Simulation summary

crystal  space group  system  method  work function [eV]  experiment
CuO  P4$_2$/mmc, #131  (101) face, 5.1 Å thick  DFT (PBE)  5.6  CuO (C2/c): work function 5.34 eV (photoelectric threshold of semiconductor, surface possibly not fully clean)
InAs  -  (001) film, about 14 Å thick, with Bi for the outermost As  DFT (PBE)  4.4  -
rock-salt YBi  Fm-3m  (001) surface, 15.8 Å film  DFT (PBE)  4.0  -
TaC  P6$_3$/mmc, #194  (11$\bar{2}$0) face, 3.7 Å thick  DFT (PBEsol)  3.9  TaC (Fm-3m): work function 3.8 eV
RhIrO4  Cmmm  (100) surface, 12.8 Å film  DFT (PBE)  6.4  -
ZrTe$_2$  P$\bar{3}$m1, #164  two-dimensional (2D) nanosheet, 4 monolayers  r2SCAN+D3(BJ)+SOC  4.9  -
ReMo$_2$S$_6$  Cm, #8  two-dimensional (2D) nanosheet, 1L  DFT (LDA)  4.5  -
PbCdPt  -  film with its surfaces parallel to the (110) planes, ≈9-Å-thick layer  revPBE  4.0  -
W$_3$Ta$_2$  Fmmm, #69  (010) face, 4.6 Å thick  DFT (PBE)  4.7  -
1T-TiTe$_2$  -  two-dimensional (2D) nanosheet, 2 monolayers  r2SCAN+D3(BJ)-ATM  5.0  TiTe2 (1T-CdI2 type, P-3m1): work function 5.5 eV ((001) face, very-low-energy electron diffraction)
TaAs2  C2/m  (110) surface, 9.5 Å film  DFT (PBE)  5.0  -
HfZr  R-3m  (10-10) surface, 3.7 Å film  DFT (PBE)  3.8  -